Simulation summary

spinel nickel germanate was studied in hybrid DFT (HSE06) (remark: without scattering by spins), where its lattice thermal conductivity along a at 300 K by the Boltzmann equation in HSE06 equals 34.67 W/(m K), its lattice thermal conductivity along b at 300 K by the Boltzmann equation in HSE06 equals 34.67 W/(m K), its lattice thermal conductivity along c at 300 K by the Boltzmann equation in HSE06 equals 34.67 W/(m K), its mean lattice thermal conductivity with one isotope of each element at 300 K by the Boltzmann equation in HSE06 equals 35.74 W/(m K) and its lattice thermal conductivity in its best direction at 300 K by the Boltzmann equation in HSE06 equals 34.67 W/(m K).
ZnMnSi₂O₆ (C2/c, #15) was studied in hybrid DFT (HSE06) (remark: without scattering by spins), where its lattice thermal conductivity along a at 300 K by the Boltzmann equation in HSE06 equals 2.77 W/(m K), its lattice thermal conductivity along b at 300 K by the Boltzmann equation in HSE06 equals 2.68 W/(m K), its lattice thermal conductivity along c at 300 K by the Boltzmann equation in HSE06 equals 5.92 W/(m K), its mean lattice thermal conductivity with one isotope of each element at 300 K by the Boltzmann equation in HSE06 equals 4.02 W/(m K) and its lattice thermal conductivity in its best direction at 300 K by the Boltzmann equation in HSE06 equals 6.55 W/(m K).
Within hybrid DFT (HSE06), Ba₂Cu₂ThS₅ (C2/m, #12) is found to have a lattice thermal conductivity along a at 300 K by the Boltzmann equation in HSE06 of 1.22 W/(m K), a lattice thermal conductivity along b at 300 K by the Boltzmann equation in HSE06 of 2.03 W/(m K), a lattice thermal conductivity along c at 300 K by the Boltzmann equation in HSE06 of 1.33 W/(m K), a free path beyond which half of the heat is carried at 300 K by the Boltzmann equation in HSE06 of 19.1 nm, a mean lattice thermal conductivity with one isotope of each element at 300 K by the Boltzmann equation in HSE06 of 1.53 W/(m K) and a share of the heat-carrying phonons' scattering that is by four-phonon collisions at 300 K by the Boltzmann equation in HSE06 of 14.0 %.
Within hybrid DFT (HSE06), CsTbTe₄ (P4/nbm, #125) is found to have a lattice thermal conductivity along a at 300 K by the Boltzmann equation in HSE06 of 1.22 W/(m K), a lattice thermal conductivity along b at 300 K by the Boltzmann equation in HSE06 of 1.22 W/(m K), a lattice thermal conductivity along c at 300 K by the Boltzmann equation in HSE06 of 0.42 W/(m K), a free path beyond which half of the heat is carried at 300 K by the Boltzmann equation in HSE06 of 17.8 nm, a mean lattice thermal conductivity with one isotope of each element at 300 K by the Boltzmann equation in HSE06 of 0.96 W/(m K) and a share of the heat-carrying phonons' scattering that is by four-phonon collisions at 300 K by the Boltzmann equation in HSE06 of 7.6 %.
Ga₄SnO₇ (Pmn2₁, #31) was studied in hybrid DFT (HSE06), where its lattice thermal conductivity along a at 300 K by the Boltzmann equation in HSE06 equals 3.79 W/(m K), its lattice thermal conductivity along b at 300 K by the Boltzmann equation in HSE06 equals 4.33 W/(m K), its lattice thermal conductivity along c at 300 K by the Boltzmann equation in HSE06 equals 4.43 W/(m K), its free path beyond which half of the heat is carried at 300 K by the Boltzmann equation in HSE06 equals 58.3 nm, its mean lattice thermal conductivity with one isotope of each element at 300 K by the Boltzmann equation in HSE06 equals 4.22 W/(m K) and its share of the heat-carrying phonons' scattering that is by four-phonon collisions at 300 K by the Boltzmann equation in HSE06 equals 18.9 %.
Mg₄ZnSe₅ (R3m, #160) was studied in hybrid DFT (HSE06), where its lattice thermal conductivity along a at 300 K by the Boltzmann equation in HSE06 equals 15.14 W/(m K), its lattice thermal conductivity along b at 300 K by the Boltzmann equation in HSE06 equals 15.14 W/(m K), its lattice thermal conductivity along c at 300 K by the Boltzmann equation in HSE06 equals 10.84 W/(m K), its free path beyond which half of the heat is carried at 300 K by the Boltzmann equation in HSE06 equals 74.6 nm, its mean lattice thermal conductivity with one isotope of each element at 300 K by the Boltzmann equation in HSE06 equals 14.62 W/(m K) and its share of the heat-carrying phonons' scattering that is by four-phonon collisions at 300 K by the Boltzmann equation in HSE06 equals 14.6 %.
As measured, Y2SiO5 (C2/c) has a thermal conductivity of 4.4 W/(m K) (monoclinic C, single crystal) and a thermal conductivity of 4.4 W/(m K) (295 K). X2 phase YSO was studied in hybrid DFT (HSE06), where its lattice thermal conductivity along a at 300 K by the Boltzmann equation in HSE06 equals 3.92 W/(m K), its lattice thermal conductivity along b at 300 K by the Boltzmann equation in HSE06 equals 3.97 W/(m K), its lattice thermal conductivity along c at 300 K by the Boltzmann equation in HSE06 equals 3.62 W/(m K), its free path beyond which half of the heat is carried at 300 K by the Boltzmann equation in HSE06 equals 30.2 nm, its mean lattice thermal conductivity with one isotope of each element at 300 K by the Boltzmann equation in HSE06 equals 3.82 W/(m K) and its share of the heat-carrying phonons' scattering that is by four-phonon collisions at 300 K by the Boltzmann equation in HSE06 equals 6.9 %.
ScV₂O₆ (Cm, #8) was studied in hybrid DFT (HSE06) (remark: without scattering by spins), where its lattice thermal conductivity along a at 300 K by the Boltzmann equation in HSE06 equals 2.42 W/(m K), its lattice thermal conductivity along b at 300 K by the Boltzmann equation in HSE06 equals 3.06 W/(m K), its lattice thermal conductivity along c at 300 K by the Boltzmann equation in HSE06 equals 3.14 W/(m K), its mean lattice thermal conductivity with one isotope of each element at 300 K by the Boltzmann equation in HSE06 equals 2.79 W/(m K) and its lattice thermal conductivity in its best direction at 300 K by the Boltzmann equation in HSE06 equals 3.55 W/(m K).
yttrium sesquitelluride (Y₂Te₃) (Fddd, #70) was studied in hybrid DFT (HSE06), where its lattice thermal conductivity along a at 300 K by the Boltzmann equation in HSE06 equals 2.42 W/(m K), its lattice thermal conductivity along b at 300 K by the Boltzmann equation in HSE06 equals 2.64 W/(m K), its lattice thermal conductivity along c at 300 K by the Boltzmann equation in HSE06 equals 2.43 W/(m K), its free path beyond which half of the heat is carried at 300 K by the Boltzmann equation in HSE06 equals 64.3 nm, its mean lattice thermal conductivity with one isotope of each element at 300 K by the Boltzmann equation in HSE06 equals 2.52 W/(m K) and its share of the heat-carrying phonons' scattering that is by four-phonon collisions at 300 K by the Boltzmann equation in HSE06 equals 5.7 %.
Within hybrid DFT (HSE06), β-tantalum oxynitride (P2₁/c, #14) is found to have a lattice thermal conductivity along a at 300 K by the Boltzmann equation in HSE06 of 24.96 W/(m K), a lattice thermal conductivity along b at 300 K by the Boltzmann equation in HSE06 of 26.04 W/(m K), a lattice thermal conductivity along c at 300 K by the Boltzmann equation in HSE06 of 25.13 W/(m K), a free path beyond which half of the heat is carried at 300 K by the Boltzmann equation in HSE06 of 73.6 nm, a mean lattice thermal conductivity with one isotope of each element at 300 K by the Boltzmann equation in HSE06 of 25.52 W/(m K) and a share of the heat-carrying phonons' scattering that is by four-phonon collisions at 300 K by the Boltzmann equation in HSE06 of 2.4 %.
Within hybrid DFT (HSE06), Nd₃TmO₆ (R3̄, #148) is found to have a lattice thermal conductivity along a at 300 K by the Boltzmann equation in HSE06 of 10.09 W/(m K), a lattice thermal conductivity along b at 300 K by the Boltzmann equation in HSE06 of 10.09 W/(m K), a lattice thermal conductivity along c at 300 K by the Boltzmann equation in HSE06 of 9.12 W/(m K), a free path beyond which half of the heat is carried at 300 K by the Boltzmann equation in HSE06 of 117.8 nm, a mean lattice thermal conductivity with one isotope of each element at 300 K by the Boltzmann equation in HSE06 of 9.83 W/(m K) and a share of the heat-carrying phonons' scattering that is by four-phonon collisions at 300 K by the Boltzmann equation in HSE06 of 2.7 %.
Within hybrid DFT (HSE06), CsZnScS3 (Cmcm) is found to have a lattice thermal conductivity along a at 300 K by the Boltzmann equation in HSE06 of 3.57 W/(m K), a lattice thermal conductivity along b at 300 K by the Boltzmann equation in HSE06 of 0.82 W/(m K), a lattice thermal conductivity along c at 300 K by the Boltzmann equation in HSE06 of 2.25 W/(m K), a free path beyond which half of the heat is carried at 300 K by the Boltzmann equation in HSE06 of 8.5 nm, a mean lattice thermal conductivity with one isotope of each element at 300 K by the Boltzmann equation in HSE06 of 2.24 W/(m K) and a share of the heat-carrying phonons' scattering that is by four-phonon collisions at 300 K by the Boltzmann equation in HSE06 of 14.4 %.
Within hybrid DFT (HSE06), Mg3ZnO4 (Pmn21) is found to have a lattice thermal conductivity along a at 300 K by the Boltzmann equation in HSE06 of 31.08 W/(m K), a lattice thermal conductivity along b at 300 K by the Boltzmann equation in HSE06 of 29.33 W/(m K), a lattice thermal conductivity along c at 300 K by the Boltzmann equation in HSE06 of 36.22 W/(m K), a free path beyond which half of the heat is carried at 300 K by the Boltzmann equation in HSE06 of 104.1 nm, a mean lattice thermal conductivity with one isotope of each element at 300 K by the Boltzmann equation in HSE06 of 34.46 W/(m K) and a share of the heat-carrying phonons' scattering that is by four-phonon collisions at 300 K by the Boltzmann equation in HSE06 of 3.9 %.
Mg₂AsN₃ (Cmc2₁, #36) was studied in hybrid DFT (HSE06), where its lattice thermal conductivity along a at 300 K by the Boltzmann equation in HSE06 equals 40.41 W/(m K), its lattice thermal conductivity along b at 300 K by the Boltzmann equation in HSE06 equals 42.15 W/(m K), its lattice thermal conductivity along c at 300 K by the Boltzmann equation in HSE06 equals 50.95 W/(m K), its free path beyond which half of the heat is carried at 300 K by the Boltzmann equation in HSE06 equals 144.2 nm, its mean lattice thermal conductivity with one isotope of each element at 300 K by the Boltzmann equation in HSE06 equals 45.78 W/(m K) and its share of the heat-carrying phonons' scattering that is by four-phonon collisions at 300 K by the Boltzmann equation in HSE06 equals 2.4 %.
Within hybrid DFT (HSE06), Bi₂TiO₅ (Cmc2₁, #36) is found to have a lattice thermal conductivity along a at 300 K by the Boltzmann equation in HSE06 of 1.16 W/(m K), a lattice thermal conductivity along b at 300 K by the Boltzmann equation in HSE06 of 1.36 W/(m K), a lattice thermal conductivity along c at 300 K by the Boltzmann equation in HSE06 of 1.89 W/(m K), a free path beyond which half of the heat is carried at 300 K by the Boltzmann equation in HSE06 of 4.5 nm, a mean lattice thermal conductivity with one isotope of each element at 300 K by the Boltzmann equation in HSE06 of 1.47 W/(m K) and a share of the heat-carrying phonons' scattering that is by four-phonon collisions at 300 K by the Boltzmann equation in HSE06 of 22.0 %.
CsNiCrF₆ (Imma, #74) was studied in hybrid DFT (HSE06) (remark: without scattering by spins), where its lattice thermal conductivity along a at 300 K by the Boltzmann equation in HSE06 equals 1.55 W/(m K), its lattice thermal conductivity along b at 300 K by the Boltzmann equation in HSE06 equals 1.65 W/(m K), its lattice thermal conductivity along c at 300 K by the Boltzmann equation in HSE06 equals 1.29 W/(m K), its mean lattice thermal conductivity with one isotope of each element at 300 K by the Boltzmann equation in HSE06 equals 1.50 W/(m K) and its lattice thermal conductivity in its best direction at 300 K by the Boltzmann equation in HSE06 equals 1.65 W/(m K).